Simulation summary

Calculations on B2 LuIr in Pm-3m with PBEsol yield a volume of 18 Å³/atom. In experiments on it, the volume is 18.46 Å³/atom (diffraction).